First-principles data

DFT (PBE) gives the (100) facet of magnesium zinc sulfide (MgZn4S5) [I-4] (8.6 Å film) (remark: doubtful: it includes the strain energy of another functional's geometry) a surface energy of 0.86 J m⁻².
AM05 predicts that MoGeSi [I4mm] has a density of states N(E) averaged over approximately EF ± 0.4 eV of 0.166 states/eV per atom.
hybrid DFT (HSE06) gives hexagonal perovskite RbNiCl3 a theoretical VBM–CBM gap of 4.15 eV.
HSEsol gives Sb(Te) (next to 3 Cd and 1 Mg) in magnesium cadmium telluride (MgCdTe2) [P3m1] (1 in 18) (remark: doubtful) a total spin moment per cell of 1 Bohr magnetons.
PBE+D3(BJ) gives the (001) surface of MgCuAl2 [Cmcm] (3.6 Å film) an electron work function of 4.13 eV.
DFT (PBE) gives a 2D sheet of gallium telluride (GaTe) a lattice constant a of 4.137 Å, a lattice constant b of 23.91 Å, a mean nearest-neighbor separation of 2.581 Å, a height difference Δz between the highest and lowest atoms of 5.463 Å and an average distance from Te to its 3 nearest neighbors of 2.704 Å.
DFT-LDA gives the (11-20) facet of CSi2 [P3m1] (9.6 Å film) a theoretical VBM–CBM gap of 0.00 eV.
DFT (PBE) predicts that the (010) facet of Ga5As3Sb2 [Cm] (6.3 Å film) has a surface energy of 0.52 J m⁻².
DFT (PBEsol) gives zinc-blende AlAs a lattice constant a of 5.685 Å, a density of 3.684 g/cm³, a mean nearest-neighbor separation of 2.462 Å and a separation of the closest pair of atoms of 2.462 Å. When it is measured, a = 5.661 Å (diffraction) and the density is 3.79 g/cm³ (298 K).
DFT (PBEsol) predicts that the (001) facet of fcc Mg (15.8 Å film) (remark: doubtful: it includes the strain energy of another functional's geometry) has a surface energy of 0.79 J m⁻². In experiments on Mg (P63/mmc), the mean surface energy is 0.79 J/m².
DFT (PBE) gives alpha-LiAlO2 (under -0.75% of biaxial strain in the (0001) plane ({111} on the underlying cubic axes)) a theoretical largest energy gap near the Fermi level of 6.698 eV and a theoretical HOMO-LUMO gap of 6.698 eV.
AM05 gives In2SeS [P4/mmm] (remark: doubtful: it includes the strain energy of another functional's geometry) a ΔH_mix relative to InSe (Fm-3m) and InS (Fm-3m) of 9.304 meV per atom.
DFT (PBE) predicts that Bi(Pt) in a sheet of platinum selenide (PtSe2) (14.3% Bi) (remark: doubtful) has a density of states N(E) averaged over approximately EF ± 0.4 eV of 0.146 states/eV per atom.
DFT (PBE) gives cesium potassium bromide (CsKBr2) [R-3m] a lattice constant a of 4.962 Å, a lattice constant c of 24.54 Å, a density of 3.159 g/cm³, a mean nearest-neighbor separation of 3.464 Å and a separation of the closest pair of atoms of 3.405 Å.
PBE+D3(BJ) predicts that a sheet of Sb2S3 [C2/m] (2 layers) has a mean nearest-neighbor separation of 2.508 Å, a height difference Δz between the highest and lowest atoms of 15.63 Å and an average interlayer distance d of 9.010 Å.
optB86b-vdW predicts that In3GaTe2Se2 [P3m1] (remark: doubtful: it includes the strain energy of another functional's geometry) has a formation energy per atom of -0.37 eV atom⁻¹.
DFT (PBEsol) gives cadmium zinc tin oxide (CdZnSnO4) [Pmma] a lattice constant a of 6.168 Å, a lattice constant b of 3.268 Å, a lattice constant c of 8.950 Å, a density of 6.636 g/cm³, a mean nearest-neighbor separation of 2.033 Å and an average distance from Sn to its 6 nearest neighbors of 2.114 Å.
PW91 predicts that the (110) facet of IrInBi intermetallic [F-43m] (9.1 Å film) has a density of states N(E) averaged over approximately EF ± 0.2 eV of 0.554 states/eV per atom.
DFT (PBE) predicts that B(i)^{×} in TiNbRu4Al2 intermetallic [R-3m] (32-atom cell) has a density of states N(E) averaged over approximately EF ± 0.4 eV of 0.226 states/eV per atom.
DFT (PBEsol) predicts that Cd(Ga) (site 3 of 3) in indium gallium arsenide (In4Ga3As7) [Cm] (1 in 9) has a theoretical HOMO-LUMO gap of 0.000 eV.
revPBE gives the (110) facet of zinc-blende InSb (6.9 Å film) an ionisation energy of 4.37 eV. Measurements on the (110) surface of InSb (F-43m) find an ionisation energy of 4.77 eV (single crystal, (110) face, 300 K, p-type, 5e14 cm-3, photoelectric emission).
PET-OMAD-S (machine-learned potential) predicts that SnCSi4 [P1] has a mean atomic volume of 18.0 Å3/atom.
DFT (PBE) predicts that indium gallium oxide (InGa3O6) [Pc] has a formation energy per atom of -1.69 eV atom⁻¹.
EAM (force field) predicts that the (001) facet of bcc Fe (9.9 Å film) has a surface energy of 1.79 J m⁻². In the lab, Fe (Im-3m) shows a mean surface energy of 1.95 J/m².